Simulation summary

formula; symmetry; case; measured; method; remark; result
TiCo2Si6; No. 164; -; -; LDA; -; N(E) within ~0.2 eV of E_F 0.361 states/eV per atom
ZnN; No. 216; -; -; optB88-vdW; -; "N(E) within ~0.2 eV of E_F 0.801 states/eV per atom; average electron speed at the Fermi level 4.417 10⁵ m/s"
S; No. 14; -2.4% strain applied along the [001] axis; -; rev-vdW-DF2; -; calculated minimum direct band gap 2.022 eV
Ti4CrMoPt2; No. 123; -; -; HSE06; doubtful: a missing or small moment may come from starting with too little spin, or none; E_form -0.52 eV atom⁻¹
Cr7Sn; No. 200; -; -; r2SCAN+rVV10; -; "R(589 nm) 64.80 %; refractive index at a wavelength of 589 nm 3.346; extinction coefficient k at 589 nm 4.374; refractive index at a wavelength of 193 nm 1.079; extinction coefficient k at 193 nm 2.416"
W3MoS8; No. 44; pressure: 8 GPa; -; r2SCAN+rVV10; doubtful; m_e* 0.47 mₑ
B1 YN; -; -0.8% isotropic strain within the (110) plane; -; r²SCAN; -; "strain energy per atom 2.446 meV/atom; mean in-plane stress (negative in compression) -3.162 GPa"
As2S3; No. 2; +1% isotropic strain within the (001) plane; unstrained As2S3 (phase not stated): smallest direct gap 2.9 eV (single crystal, 10 K, strong direct-transition edge, optical absorption); rev-vdW-DF2; -; calculated minimum direct band gap 1.836 eV
Zr5TaSi4; No. 83; -1.2% isotropic strain within the (001) plane; -; PET-OMAD-S (machine-learned potential); -; "strain energy per atom 3.733 meV/atom; mean in-plane stress (negative in compression) -2.861 GPa"
rock-salt NaCl; Fm-3m; +1.5% biaxial strain in the (110) plane; NaCl (Fm-3m): highest zone-centre phonon 164 cm⁻¹ (film, far-infrared transmission); GGA-PBEsol; without LO-TO splitting; highest-frequency Γ mode without LO–TO splitting 166 cm^-1
RbIBr2; R-3m; -; -; GGA-PBEsol; without LO-TO splitting; highest-frequency Γ mode without LO–TO splitting 163 cm^-1
AgTlTe2; No. 122; using the AgInTe2 cell parameters; -; GGA-PBEsol; -; "Hill shear modulus 11.75 GPa; aggregate Young's modulus Y (VRH) 32.61 GPa; elastic constant C11 57.39 GPa; elastic constant C12 43.81 GPa; elastic constant C13 43.71 GPa; elastic constant C33 56.48 GPa"